According to DFT-PBEsol, BaSr2Zn3O6 [C2] (6 GPa) has a static permittivity of 13.6.
According to DFT (LDA), Rb2NaRhI2Br4 [C2/m] has a static permittivity of 7.6.
According to DFT-PBEsol, BaIn2O4 [Fd-3m] (6 GPa) has a static permittivity of 10.3.
According to r2SCAN+D3(BJ), CaCdAsH [P6_3mc] (+1.5% [11-20] uniaxial strain) has a static permittivity of 15.4.
According to DFT-PBEsol, ordered CaS0.75Se0.25 [P4/mmm] (0.5 GPa) has a static permittivity of 11.8.
According to DFT-PBEsol, RbNbO3 [P4mm] has a static permittivity of 29.9. When RbNbO3 (Amm2) is measured, the static permittivity is 76 (powder, 200 K, dielectric measurement).
At the DFT-PBEsol level, LiSnNO [R3m] (remark: doubtful) shows a static permittivity of 11.0.
According to DFT-r2SCAN, MgAl2GeO6 [R3] has a static permittivity of 10.2.